First-principles data

DFT (PBE) gives BaTe₂ [I4/mcm] ((001) biaxial strain, ε = -1%) (remark: doubtful: the gap is so narrow that the bands may be inverted) a hole conductivity effective mass (directional harmonic mean) of 0.360 mₑ.

PET-OMat-S (machine-learned potential) gives PtNiF₆ [R-3] ((0001) biaxial strain, ε = -0.75%) a strain-induced change in total energy of 0.193 meV per atom and an average in-plane stress (σxx + σyy)/2 (tensile > 0) of -0.335 GPa.

DFT (PBEsol) predicts that PdCo₃ [Imm2] (in the ferromagnetic phase) has an average volume per atom of 11.6 Å³/atom.

DFT (LDA) gives Rb2GeSe3 [C2/m] (-2.4% uniaxial strain along [001]) an effective mass of electrons of 0.93 mₑ.

revTPSS predicts that Al₅CuTi₂IrCo [Pm] (remark: doubtful: it includes the strain energy of another functional's geometry) has a ΔHf of -0.48 eV atom⁻¹.

DFT (r2SCAN) gives RhSr₂O₄ [I4/mmm] a magnetic moment of 0.16 Bohr magnetons per atom.

Experiment gives unstrained GaAs (F-43m) a volume of 22.59 Å³/atom (diffraction). SevenNet-0 (machine-learned potential) gives wurtzite GaAs [P63mc] (-0.8% uniaxial strain along [1-100]) an average volume per atom of 23.7 Å³/atom.

DFT (LDA) gives Sr2ZrPbO6 [P4/mmm] (on the lattice of Sr2ZrTiO6) an effective mass of electrons of 0.34 mₑ.

DFT (PBEsol) gives MoW₂O₉ [Cmmm] (-4.5% biaxial strain in (010), no Poisson relaxation) (remark: doubtful) a hole conductivity effective mass (directional harmonic mean) of 1.768 mₑ and a strain-induced change in total energy of 110.1 meV per atom.

DFT (PBE) predicts that rutile TiO2 [P42/mnm] (+3% biaxial strain in the (100) plane) has a strain-induced change in total energy of 19.17 meV per atom and an average in-plane stress (σxx + σyy)/2 (tensile > 0) of 9.629 GPa.

DFT (r2SCAN) predicts that HfSe₂ [P2₁/c] ((100) biaxial strain, ε = -1%) has an average volume per atom of 23.0 Å³/atom.

DFT (PBE) gives HfNb7C2N6 [Pmm2] (at 10 GPa) an average volume per atom of 10.7 Å³/atom.

DFT (PBEsol) gives YSbTe₄ [P-6m2] (pressurized to 1.5 GPa) a N(E) within ~0.2 eV of EF of 0.610 states/eV per atom.

RPBE predicts that Be₂Li₂CS [P4mm] has a hole conductivity effective mass (directional harmonic mean) of 0.750 mₑ.

PBE+D3 predicts that In₅P₄As [I-4] has an average volume per atom of 26.5 Å³/atom.

PBE0 predicts that Al₂ScLaO₆ [Imm2] (pressurized to 1.5 GPa) has a calculated bandgap energy of 6.25 eV.

r²SCAN0 gives InGa₅N₆ [P3m1] a calculated min. direct gap of 2.798 eV.

AM05 gives InAlAg₂Te₄ [I-4] a calculated min. direct gap of 0.676 eV.

PET-OMAD-S (machine-learned potential) gives 2H-InAs ((0001) biaxial strain, ε = -1.5%) a lowest zone-centre optic mode frequency (negative when imaginary) of 37.08 cm⁻¹.

DFT (r2SCAN) predicts that Zr₃Sn₃P₅N₃ [P-6] has an average volume per atom of 23.9 Å³/atom.

PBEsol+D3 gives a sheet of Sb2S3 (-0.5% biaxial strain in its plane) an ionization potential (IP) of 5.89 eV.

DFT (PBEsol) gives Cu2InGaO4 [P-3m1] (+2.4% uniaxial strain along [1-100]) a mean lateral strain ε_lat of -0.614 %.

GFN1-xTB (tight binding) predicts that PbSn₄Si₃ [Pmm2] has an average volume per atom of 29.6 Å³/atom.

PBE+D3 predicts that BiSb₃Se₄Te₂ [Pm] ((001) biaxial strain, ε = +1.6%) has a strain-induced change in total energy of 3.365 meV per atom and an average in-plane stress (σxx + σyy)/2 (tensile > 0) of 1.141 GPa.

optB88-vdW gives IrCo₃Si₄ [R3] a calculated bandgap energy of 0.00 eV.

DFT (PBEsol) predicts that SnSi3O8 [C2] (at 3 GPa) has an average volume per atom of 13.1 Å³/atom.

DFT (PBEsol) gives ZrMoN2 [P-3m1] (remark: without LO-TO splitting) a highest optical phonon frequency at Γ of 572 cm⁻¹.

WC predicts that InAu₂Ag [F-43m] has a N(E) within ~0.2 eV of EF of 0.272 states/eV per atom and a mean Fermi speed of 13.11 10⁵ m/s.

PET-OMAD-S (machine-learned potential) gives Pb₂Mo [P6₂22] a c44 of 41.60 GPa, a ν (Hill average) of 0.328, a vL (polycrystal) of 3.439 km/s, a polycrystalline transverse sound velocity of 1.738 km/s and a Debye temperature (elastic) of 207.9 K.

In experiments on unstrained ZnO (wurtzite, P63mc), the band gap is 3.2 eV. GW (G0W0 from PBE) gives rocksalt ZnO [Fm-3m] ((110) biaxial strain, ε = -3%) a calculated bandgap energy of 1.93 eV.

TPSS gives CdHgTe2 [P3m1] (-2% biaxial strain in the (0001) plane) a strain-induced change in total energy of 6.052 meV per atom and an average in-plane stress (σxx + σyy)/2 (tensile > 0) of -1.351 GPa.

Experimentally, Y2O3 (cubic, Ia-3) has a band gap of 5.6 eV. PBE0@PBE gives Y₂O₃ [R-3c] a calculated bandgap energy of 6.90 eV.